DFT results

V3In [Cmcm, orthorhombic] / PET-OMAD-S (machine-learned potential) (remark: doubtful: it relaxed to a cell whose proportions differ from the given one's by over 8%) / average volume per atom 15.0 Å3/atom
PtCu5 [C2/m] / optPBE-vdW / average volume per atom 12.9 Å3/atom
KNa2P [R3m, rhombohedral] / PET-MAD-S 1.6 (machine-learned potential) / average volume per atom 30.8 Å3/atom
Te [P3121, trigonal], uniaxial strain ε = +1.2% along [0001] / PBEsol (remark: doubtful: it relaxed to a cell whose proportions differ from the given one's by over 8%) / average volume per atom 31.7 Å3/atom; vs lab value: unstrained Te (P3121): volume = 34.00 Å³/atom (diffraction)
LiAsO2 [P4/nmm, tetragonal] / HSE06 / average volume per atom 11.5 Å3/atom
SrZn3Ga [I4mm, tetragonal], under biaxial strain of +1.5% in the (110) plane / r²SCAN / average volume per atom 20.4 Å3/atom
MgGeSbAs [P1] / PBEsol / average volume per atom 27.8 Å3/atom
La2FeNiO6 [R-3, rhombohedral] / PET-OMat-S (machine-learned potential) / average volume per atom 12.1 Å3/atom